Simulation summary

OsHBr2Cl4 in C2/m, -1% biaxial strain in the (100) plane by rev-vdW-DF2 → mean atomic volume 23.8 Å³ per atom
Al6MnLa in P4/mmm by DFT (LDA) → mean atomic volume 18.4 Å³ per atom
AlIrLu in P-62m, under biaxial strain of -2.4% in the (0001) plane by r2SCAN+SOC → mean atomic volume 18.0 Å³ per atom
CuNa2NiO4 in P2/m by PET-OMat-S (machine-learned potential) → mean atomic volume 10.6 Å³ per atom
titanium disulfide (TiS2) in P4_2/mnm by MACE-MPA-0 (machine-learned potential) → mean atomic volume 19.6 Å³ per atom; vs observed: TiS2 (C2/m): volume = 39.12 Å³/atom (diffraction)
Ni2Pt3Ir5 in Cm, Cm ordering, 50% unlike pairs by PET-OMat-S (machine-learned potential) → mean atomic volume 14.2 Å³ per atom
HfPdAg in I4mm, +0.5% uniaxial strain along [110] by DFT-r2SCAN → mean atomic volume 17.5 Å³ per atom
Ta2Ba4O9 in P6_3/m, under uniaxial strain of -2.4% in the [1-100] direction by DFT-PBEsol → mean atomic volume 17.4 Å³ per atom; vs observed: unstrained Ta2Ba4O9 (P63/m): volume = 17.83 Å³/atom (diffraction)
PbV2 in I4/mmm by DFT-r2SCAN → mean atomic volume 16.6 Å³ per atom
Mo8Cu in I4/mmm, under uniaxial strain of +1.5% in the [110] direction by MS0 → mean atomic volume 15.3 Å³ per atom
AlZn3Ba4 in Pmm2 by DFT-PBEsol → mean atomic volume 33.4 Å³ per atom
MoW2NbS8 in P3m1, under uniaxial strain of +2.4% in the [1-100] direction by r2SCAN+rVV10 → mean atomic volume 18.7 Å³ per atom
InAuNi2 in P4/mmm by AM05 → mean atomic volume 14.1 Å³ per atom
Ni5Ge in Cmmm by DFT-PBEsol → mean atomic volume 10.7 Å³ per atom
C10H10Br2O2 in Cc by rVV10 → mean atomic volume 10.8 Å³ per atom; vs observed: volume = 11.84 Å³/atom (295 K, diffraction)
cobalt digermanide (CoGe2) in I4/mcm by vdW-DF3-opt2 → mean atomic volume 13.6 Å³ per atom
In9AgNi5 in P31m by MACE-MPA-0 (machine-learned potential) → mean atomic volume 19.1 Å³ per atom
tetragonal thallium indium ditelluride in I4/mcm by PET-OMAD-S (machine-learned potential) → mean atomic volume 31.5 Å³ per atom; vs observed: volume = 32.28 Å³/atom (diffraction)
Cu2Cd3Ca2 in C2/m by DFT-r2SCAN → mean atomic volume 21.7 Å³ per atom
In2Au2Sb in P-3m1, under biaxial strain of -2% in the (0001) plane by SevenNet-0 (machine-learned potential) → mean atomic volume 24.4 Å³ per atom
Bi2Ti2Sr2OF2 in I4/mmm by r2SCAN+rVV10 → mean atomic volume 20.0 Å³ per atom
Pt5O8 in F-43m by r2SCAN+rVV10 → mean atomic volume 13.3 Å³ per atom
Hf3TaAl2C2 in P-6m2 by DFT-r2SCAN → mean atomic volume 15.8 Å³ per atom
Ga2CaGeO6 in R-3 by DFT-PBEsol → mean atomic volume 12.0 Å³ per atom
MoCo5Al2 in R-3m by DFT-r2SCAN (remark: doubtful) → mean atomic volume 12.0 Å³ per atom
tin(II) bromide (SnBr2) in Pnma, under uniaxial strain of +1.5% in the [001] direction by DFT (LDA) → mean atomic volume 28.9 Å³ per atom
RuTaK2O6 in Fm-3m by r2SCAN-L (remark: not the ground state) → mean atomic volume 12.4 Å³ per atom
BeSe in P63/mmc by DFT-PBEsol → mean atomic volume 14.5 Å³ per atom
PtHf3S4Te4 in P2/m by rev-vdW-DF2 → mean atomic volume 25.8 Å³ per atom
Cs2KSnOF5 in I4mm, -2.4% uniaxial strain along [110] by CHGNet 0.3.0+D3(BJ) (machine-learned potential) → mean atomic volume 19.8 Å³ per atom
Rb2MnI4 in I4/mmm by DFT (LDA) (remark: not the ground state) → mean atomic volume 38.6 Å³ per atom
molybdenum trichloride (MoCl3) in Pm-3m by LAK → mean atomic volume 28.4 Å³ per atom; vs observed: MoCl3 (C2/c): volume = 22.32 Å³/atom (diffraction)